stannite-type Cu2HgSnS4, -2.4% axial strain along [100] at fixed cross-section by TPSSh => theoretical smallest direct gap 0.461 eV; vs measured: unstrained Cu2HgSnS4 (I-42m): band gap 0.83 eV (powder, UV/Vis/NIR diffuse reflectance)
InHBr2 [P63/mmc] by MS-PBEl => theoretical smallest direct gap 1.588 eV
Cs4TlCl5 [I4], +2.4% uniaxial strain along [100], other dimensions held by HSE06 hybrid DFT => theoretical smallest direct gap 5.292 eV
CaMg2Se3 [Immm] by DD-r2SCANH => theoretical smallest direct gap 3.853 eV
Sn3SeS5 [P3m1], (0001) biaxial strain, ε = +0.75% by evGW0@r2SCAN => theoretical smallest direct gap 2.332 eV
rock salt SrO, -1.6% [111] uniaxial strain by M05 => theoretical smallest direct gap 6.137 eV; vs measured: unstrained SrO (NaCl structure, Fm-3m): smallest direct gap 5.79 eV (2 K, at X)
Cs2AgBr [P4/mmm], keeping the Cs2AgI lattice by RS-DDH => theoretical smallest direct gap 2.490 eV
Sb2Se2Te [R3m] by HSE06+D3(BJ) => theoretical smallest direct gap 0.440 eV